OFR2 gives δ3-molybdenum mononitride an incompressibility of 348 GPa. In the lab, it shows a bulk modulus of 345 GPa (powder, synchrotron X-ray diffraction in a diamond anvil cell).
AM05 predicts that 2H-zinc(II) sulfide has an incompressibility of 75 GPa. In experiments on ZnS (P63mc), the bulk modulus is 76 GPa (single crystal).
r²SCANh predicts that magnesite (magnesium carbonate) has an incompressibility of 119 GPa. In experiments on it, the bulk modulus is 100 GPa.
revTPSS predicts that rhombohedral Bi2Se3 in R-3m has an incompressibility of 19 GPa. Measurements on it find a bulk modulus of 32.9 GPa (powder, equation-of-state fit).
r²SCAN+rVV10 gives alpha-titanium silicocarbide an incompressibility of 197 GPa. As measured, it has a bulk modulus of 206 GPa (MAX phase).
AM05, Reuss's bound, as under hydrostatic pressure predicts that gray arsenic has an incompressibility of 45 GPa. Measurements on it find a bulk modulus of 59 GPa.
PBE0, Reuss's bound, as under hydrostatic pressure predicts that hydrated lime in #164 has an incompressibility of 22 GPa. In the lab, it shows a bulk modulus of 39.6 GPa (trigonal portlandite (brucite group), single crystal, Brillouin spectroscopy).
r²SCAN+D3 gives hcp Tc in P63/mmc an incompressibility of 328 GPa. Experimentally, it has a bulk modulus of 288 GPa (X-ray diffraction in a diamond anvil cell to 67 GPa).
rev-vdW-DF2 predicts that chalcopyrite ZnSiP2 in I-42d has an incompressibility of 87 GPa. In the lab, ZnSiP2 (I-42d) shows a bulk modulus of 97.5 GPa (powder).
rev-vdW-DF2 gives KTP-type RTP an incompressibility of 85 GPa.
r²SCAN+D3 gives rock-salt rubidium chloride an incompressibility of 18 GPa. When RbCl (Fm-3m) is measured, the bulk modulus is 15.6 GPa (ultrasonic).
LAK gives cubic strontium difluoride an incompressibility of 79 GPa. Experiment gives SrF2 (Fm-3m) a bulk modulus of 69.44 GPa (fluorite, 295 K, isothermal, ultrasonic pulse).